Simulation summary

UH₂O₄ in Cmce, Nb_U, on 1 of 8 sublattice sites | PBEsol+U+D3(BJ)-ATM | net μ_spin per cell: 0.985 μ_B | largest local spin magnetic moment μ_spin: 0.123 μ_B
W₃GaAl₃Ge₂ in C2, Zn_Al (next to 3 Ga, 2 Ge and 5 W), on 1 of 9 sublattice sites | N12 | N(E) within ~0.4 eV of E_F: 0.322 states/eV per atom
Cs₃PdH₅ in P4/mbm, V_Cs (q = 0) (10-fold site), 36-atom simulation cell | DFT-r2SCAN | average displacement of first-nearest-neighbor atoms away from the defect site: 0.312 Å | maximum change in position of a host atom: 0.382 Å
Ti₃Co₂Ni in C2/c | DFT-PBEsol | heat of formation: -0.4 eV per atom
BaRhBiO₆(11-20) in P312, 8.1 Å thick film | DFT-r2SCAN | magnetic moment per atom: 0.1 μ_B/atom
NaHgSe(010) in C2/m, 5.4 Å thick film | DFT (LDA) | ionization potential: 5.1 eV
URhAl in P-62m, Ru substituting for Rh (next to 6 Al and 3 U), 16.7% Ru | DFT-PBEsol | N(E) within ~0.4 eV of E_F: 1.728 states/eV per atom | spin polarization P close to the Fermi level: 48.51 % | net μ_spin per cell: 10.65 μ_B | largest local spin magnetic moment μ_spin: 1.551 μ_B
AgGa₂AsSe₂(100) in I-4m2, 4.0 Å thick film | HSE12 | computed VBM–CBM gap: 1.2 eV
In₂Al₅GaTe₄S₄ in Cm | PET-OMAD-S+D3(BJ) (machine-learned potential) | atomic volume: 25 A^3/atom
Cs2AgNbS4 in Fddd, (010) surface, 7.0 Å film | HISS+SOC | ionization potential: 5.5 eV
MgZnSSe(10-10) in P6₃mc, 3.5 Å thick film | AM05 | CBM depth below vacuum: 2.8 eV
skutterudite rhodium triarsenide | r2SCAN+rVV10 | computed ε(lowest unoccupied) − ε(highest occupied): 0.000 eV
face-centered cubic zirconium(110), 11.0 Å thick film | DFT (LDA) | N(E) within ~0.2 eV of E_F: 1.640 states/eV per atom
B5N4P in I-4, (100) surface, 12.1 Å film | DFT-r2SCAN | CBM depth below vacuum: 4.5 eV
PdNi₅(11-20) in P-6m2, 5.1 Å thick film | DFT-r2SCAN | surface energy per unit area: 2.0 J/m²
Ca₃Ir₄Si₄ in I-42m, Cu_Ir, on 1 of 12 sublattice sites | MACE-MPA-0 (machine-learned potential) | energy of substitution: 1.4 eV
Ba2ScBiO6 in R-3, Cl substituting for O, 1 in 18 | WC | net μ_spin per cell: 0.917 μ_B | largest local spin magnetic moment μ_spin: 0.149 μ_B
Hf₂Ti₂N₃ in P-1, Tiᵢ (q = 0), 35-atom simulation cell | DFT-r2SCAN | maximum change in position of a host atom: 0.332 Å
MgIn3Sn2 in Cmmm, (010) surface, 14.3 Å film | DFT-HSE06 (remark: doubtful: it includes the strain energy of another functional's geometry) | surface energy per unit area: 0.3 J/m²
YTaIr₂Sb₂(010) in Pmn2₁, 9.0 Å thick film | DFT-HSE06 | CBM depth below vacuum: 3.2 eV
Y₂NiPdAs₂ in Pmc2₁ | PBEsol+DMFT | maximum long-time d-shell magnetic moment in the paramagnetic phase: 0.022 μ_B | largest unscreened (instantaneous) d-shell local moment: 0.961 μ_B | quasiparticle mass enhancement factor m*/m_b: 1.050
V2Se3 in Cm, (010) surface, 10.3 Å film | PBEsol+DMFT | computed VBM–CBM gap: 0.0 eV
In2Ga4Te3S3, I substituting for Te (next to 3 Ga) in a sheet, 1 in 9 | DFT-r2SCAN | lattice parameter along the a axis: 4.004 Å | b-axis lattice constant: 22.82 Å | thickness d from the bottommost to the topmost atom: 5.585 Å | average of the 3 shortest interatomic distances from the doping site: 2.872 Å | areal strain based on area per atom: 1.790 %
SrTaNO₂ in Pm | DFT-PBEsol | computed largest E_g near the Fermi energy: 0.892 eV | computed ε(lowest unoccupied) − ε(highest occupied): 0.892 eV; vs experiment: SrTaNO2 (tetragonal perovskite, I4/mcm): band gap 2.1 eV (powder, diffuse reflectance)